{"formula": "cubic IrMn₇", "sg": "Fm3̄m", "xc": "r2SCAN meta-GGA", "remark": "doubtful: the cell isn't fully relaxed", "average volume per atom [Å³/atom]": 11.5}
{"formula": "Ca2SnO4", "sg": "Pbam", "case": "+3% biaxial strain in the (100) plane", "xc": "r2SCAN meta-GGA", "average volume per atom [Å³/atom]": 13.7, "experiment": "unstrained Ca2SnO4 (Pbam): volume = 13.02 Å³/atom (diffraction)"}
{"formula": "orthorhombic BaMgAg₂Al", "sg": "F222", "case": "I4̄m2 site ordering", "xc": "DFT (PBEsol)", "average volume per atom [Å³/atom]": 24.1}
{"formula": "trigonal SrCuO₆I", "sg": "P3̄1c", "xc": "DFT (PBEsol)", "average volume per atom [Å³/atom]": 13.6}
{"formula": "Ti3Pd2Ni2P4", "sg": "Pm", "xc": "MACE-MPA-0 (machine-learned potential)", "average volume per atom [Å³/atom]": 14.5}
{"formula": "Nb8Co", "sg": "I4/mmm", "xc": "GFN1-xTB (tight binding)", "average volume per atom [Å³/atom]": 18.2}
{"formula": "Ta2TiSi3C6", "sg": "P3m1", "case": "+1% biaxial strain in the (11-20) plane", "xc": "HSE06 hybrid DFT", "average volume per atom [Å³/atom]": 12.2}
{"formula": "tetragonal Ti₄AgAl₅", "sg": "P4/mmm", "xc": "r2SCAN meta-GGA", "average volume per atom [Å³/atom]": 16.1}
{"formula": "tetragonal Nb₇Cu", "sg": "I4/mmm", "xc": "DFT (PBEsol)", "average volume per atom [Å³/atom]": 16.9}
{"formula": "MgCu4Sn", "sg": "F-43m", "xc": "MACE-MPA-0 (machine-learned potential)", "average volume per atom [Å³/atom]": 14.9}
{"formula": "monoclinic potassium tetrachloroplumbate(II) (K₂PbCl₄)", "sg": "C2/m", "xc": "DFT (PBEsol)", "average volume per atom [Å³/atom]": 30.5}
{"formula": "rhombohedral MnFeCo₄Ga₂", "sg": "R3m", "case": "(112̄0) plane strained biaxially by +3.6%", "xc": "MACE-MPA-0 (machine-learned potential)", "average volume per atom [Å³/atom]": 12.4}